Compound & Symmetry & Case & measured & Method & Volume per atom [A^3/atom] \\
\hline
Sc2PdAuGa4 & Amm2, #38 & - & - & MACE-MPA-0 (machine-learned potential) & 17.6 \\
Na2HgSnS2Te2 & Fmm2, #42 & +1% [001] uniaxial strain & - & HSE06 & 32.6 \\
TiMo2NbTe8 & Pmm2, #25 & - & - & r2SCAN+rVV10 & 26.4 \\
CdMg2ZnTe4 & Pmm2, #25 & - & - & r²SCAN & 32.7 \\
triclinic CuWO4 & - & - & volume = 11.02 Å³/atom (diffraction) & PET-OMAD-S (machine-learned potential) & 11.0 \\
Nb2Pd2GeSi & Pmc21, #26 & - & - & PBEsol & 15.2 \\
Ni4AuAgIn6 & P2/m & - & - & PET-OMat-S (machine-learned potential) & 19.4 \\
Pt7In & Fm-3m & - & - & r²SCAN & 15.8 \\
RuOCl2 & Immm & - & - & vdW-DF2 & 19.9 \\
AgZnVO4 & I-4, #82 & - & - & MS-B86bl & 16.0 \\
Ti2CuAl & Pmmm & at 12 GPa & - & PET-MAD-S 1.6 (machine-learned potential) & 13.7 \\
TaIr3 & Pmmn, #59 & - & TaIr3 (Pm-3m): volume = 14.67 Å³/atom (diffraction) & r²SCAN & 15.0 \\
SiSeS & P4/mbm, #127 & - & - & HSE06 & 19.3 \\
PbLaBiZrO6 & R3, #146 & - & - & BLYP & 17.4 \\
CaWMnP2 & I-4m2 & -2% uniaxial strain along [100] & - & PBEsol & 16.2 \\
BaYCuNiO5 & P4mm & - & - & r2SCAN-L & 12.2 \\
LaTaN2O & Fmmm & - & - & PBEsol & 12.9 \\
2H delafossite CuCrO2 & - & -0.75% biaxial strain parallel to (0001) & unstrained CuCrO2 (P63/mmc): volume = 10.92 Å³/atom (diffraction) & PBEsol & 10.6 \\
Zr4Rh4SbAs3 & P-43m, #215 & -0.75% [001] uniaxial strain & - & PET-OMAD-S (machine-learned potential) & 18.8 \\
NiBiNO & P4/nmm & at 3 GPa & - & PET-OMat-S (machine-learned potential) & 14.1 \\
Cu3IrZn8 & Pm-3m & - & - & r²SCAN & 15.8 \\
SrCa2Cr3Ni3P6 & F222 & at 6 GPa & - & CHGNet 0.3.0 (machine-learned potential) & 14.7 \\
WTiSn2Se8 & C2/m, #12 & +0.5% biaxial strain parallel to (001) & - & PBEsol & 24.8 \\
Mg2Zn2CdSe4Te & Cm, #8 & R3m ordered phase, 20% dissimilar pairs & - & PBEsol & 26.3 \\